Simulation summary

GGA-PBEsol predicts that UGeTe (I4/mmm, no. 139) has an average volume per atom of 23 Å^3/atom. In the lab, it shows a volume of 24.73 Å³/atom (diffraction).

WC predicts that a (100) film of WPt2Ni (about 10 Å thick ({110} on the underlying tetragonal axes)) has a N(E) within ~0.2 eV of EF of 0.735 states/eV per atom.

r²SCAN predicts that GaSn2As (I-42d, no. 122) has an elastic stiffness constant C33 of 79.12 GPa, an elastic stiffness constant C44 of 37.99 GPa, a Poisson's ratio νH in the Hill approximation of 0.253, a Vickers hardness HV from an empirical formula of 4.527 GPa, a longitudinal sound speed in the polycrystalline material of 4.084 km/s and a polycrystalline transverse sound velocity of 2.347 km/s.

GGA-PBEsol gives Cs2Pt3Te4 (Fmmm) a hole eff. mass (directional harmonic avg.) of 0.494 m_e, a Hill shear modulus of 7.08 GPa, an isotropic Young's modulus in the Voigt–Reuss–Hill (VRH) scheme of 18.82 GPa, a Poisson's ratio νH in the Hill approximation of 0.330 and a longitudinal sound speed in the polycrystalline material of 1.911 km/s.

GGA-PBEsol predicts that Al-site Hg (Hg_Al) in AgCd2AlS4 (I-42m, no. 121) (sublattice concentration 1/4) (remark: doubtful) has a net spin magnetisation per cell of 0.401 Bohr magnetons and a max. atomic spin moment ms of 0.051 Bohr magnetons.

r²SCAN predicts that Pb2CdSn2S5 (R-3m) has a lattice constant a of 4.114 Å, a c-axis length of 50.17 Å, a density ρ of 6.264 g cm⁻³, a mean nearest-neighbour distance of 2.885 Å and a shortest nearest-neighbor distance of 2.788 Å.

SG4 gives the (1 0 1) facet of TaRu5Si4 (P4/mmm, no. 123) (8.6 Å thin film) (remark: doubtful) a N(E) within ~0.2 eV of EF of 0.488 states/eV per atom.

HSE predicts that Cl substituting for O in Bi2CuO4 (P4/ncc) (1 in 16) (remark: not the ground state) has a computed ε(lowest unoccupied) − ε(highest occupied) of 0.539 eV, a net spin magnetisation per cell of 3 Bohr magnetons and a max. atomic spin moment ms of 0.728 Bohr magnetons.